Simulation summary

[DFT (PBEsol)] BiGaTe3, sheet, on the lattice of BiSbTe3: average nearest-neighbor distance = 2.746 Å, out-of-plane distance between the outermost atoms = 4.284 Å, mean first-shell distance at the Ga site = 2.758 Å
[DFT (PBEsol)] ScNbIr6B in #216: calculated bandgap = 0.0 eV
[PBE+D3(BJ)] WMoSe2Te2 in #156, (0001)-plane biaxial strain: +1.5%: electron effective mass m* = 0.51 m₀
[DFT-LDA] Cu2NF in P-4m2: ρ = 6.049 g/cm³, average nearest-neighbor distance = 1.907 Å, cell length a = 2.833 Å, lattice constant c = 5.475 Å, average F-site bond length (4 nearest neighbors) = 2.111 Å
[PBE+SOC] InSbSTe2, isolated sheet (remark: doubtful): VBM depth below vacuum = 5.4 eV
[DFT (PBEsol)] Ta2Ru2CN3 in #12: density of states within about 0.2 eV of the Fermi energy = 0.443 states/eV per atom
[DFT (PBE)] ordered In0.25Ga0.75Sb in #6, -4.5% strain applied along the [001] axis: first-shell Sb bond distance (max.) = 2.845 Å, average transverse strain = 1.157 %
[HSE06 hybrid DFT] Al2PSb in R3m, on the lattice of Al2PAs: calculated minimum direct energy gap = 1.269 eV
[DFT (PBEsol)] HgMg2S2Se in Imm2: ρ = 4.425 g/cm³, average nearest-neighbor distance = 2.484 Å, cell length a = 4.135 Å, lattice parameter b = 12.32 Å, lattice constant c = 5.782 Å, average Mg-site bond length (4 nearest neighbors) = 2.480 Å
[PET-OMAD-S (machine-learned potential)] ordered GeSe0.375Te0.625 in #8, (001)-plane biaxial strain: -1.5%: mean atomic volume = 24 Å3/atom
[HSE06 hybrid DFT] GaAlPSb in #160, (10-10)-plane biaxial strain: +3% (remark: doubtful: the step to a band edge, which was taken from another method's bands, may not hold here): calculated bandgap = 0.5 eV
[WC] Li2TaNbO6 in C2, +1.5% uniaxial strain along [010]: calculated bandgap = 3.6 eV
[DFT (PBE)] ordered Hf0.5Ti0.5N in #187: ρ = 9.858 g/cm³, average nearest-neighbor distance = 2.192 Å, cell length a = 3.060 Å, lattice constant c = 5.283 Å, average Ti-site bond length (6 nearest neighbors) = 2.177 Å
[DFT-LDA] Sc8P3I3 in #12: density of states within about 0.4 eV of the Fermi energy = 0.852 states/eV per atom
[PET-OMat-S (machine-learned potential)] Co2AgCu in #10: min. optical phonon freq. at Γ (imag. as negative) = 71.96 cm-1
[DFT (PBE)] CdAs in #216: mean atomic volume = 29 Å3/atom
[PET-OMat-S (machine-learned potential)] barium aluminum tantalate (Ba2AlTaO6) in #123: compression modulus = 153 GPa
[r2SCAN meta-GGA] ordered CdS0.6Se0.4 in #160, (0001) in-plane biaxial strain of +2%, no out-of-plane cell relaxation (remark: without LO-TO splitting): highest phonon wavenumber at q = 0 (without LO–TO splitting) = 278 cm-1
[DFT (PBEsol)] Mn2VSbSe5, isolated sheet: density of states within about 0.2 eV of the Fermi energy = 0.524 states/eV per atom, spin polarisation near the Fermi level = 56.76 %, maximum site-projected spin moment = 4.123 μ_B
[bond-order (force field)] ordered Zn0.5Cd0.5Te in #156, -2.25% strain applied along the [11-20] axis: mean atomic volume = 30 Å3/atom
[DFT (PBE)] Li5HfP3 in C2/c, -2.4% biaxial strain in the (001) plane, other dimensions held: ΔE vs. the undeformed cell = 7.830 meV/atom, average in-plane stress (σxx + σyy)/2 (tensile > 0) = -3.030 GPa
[DFT (PBEsol)] CuPt-ordered In2PAs in R3m, -1% uniaxial strain along [0001] (remark: doubtful: the gap is so narrow that the bands may be crossed or inverted): calculated minimum direct energy gap = 0.063 eV
[DFT (PBEsol)] ordered AlP0.5As0.5 in #160 (remark: without LO-TO splitting): highest phonon wavenumber at q = 0 (without LO–TO splitting) = 416 cm-1
[DFT-LDA] trigonal selenium, (0001)-plane biaxial strain: +1% (remark: doubtful: it relaxed to a cell whose proportions differ from the given one's by over 8%): calculated minimum direct energy gap = 0.362 eV [observed: unstrained Se (P3221): smallest direct gap = 1.95 eV (at an unstated temperature)]
[DFT (PBEsol)] Ba3RhVO7 in #107: ρ = 6.729 g/cm³, average nearest-neighbor distance = 2.131 Å, cell length a = 4.004 Å, lattice constant c = 20.87 Å, average V-site bond length (6 nearest neighbors) = 1.947 Å
[DFT (PBE)] zinc metagermanate (ZnGeO3) in #12, fixed ZnSnO3 cell: calculated bandgap = 0.5 eV
[DFT (PBE)] MgPt3N3F3 in Pm, -3% biaxial strain in the (001) plane: mean atomic volume = 13 Å3/atom
[PBE+D3(BJ)] P2OSe2 in P4/nmm, on the lattice of As2OSe2: average nearest-neighbor distance = 2.281 Å, mean first-shell distance at the P site = 2.368 Å
[RPBE] STO (SrTiO3) in #38: orientationally averaged effective hole mass (harmonic average) = 1.329 m₀
[DFT (PBE)] TiRuO4 in #31, -0.75% strain applied along the [001] axis: net magnetic moment μ = 0.0 Bohr magnetons per atom
[revPBE] RuIrCo in #156, at 12 gigapascals: net magnetic moment μ = 0.0 Bohr magnetons per atom
[rev-vdW-DF2] MnTiSe2Br2 in Pmm2: density of states within about 0.2 eV of the Fermi energy = 0.471 states/eV per atom, spin polarisation near the Fermi level = 31.39 %, maximum site-projected spin moment = 3.868 μ_B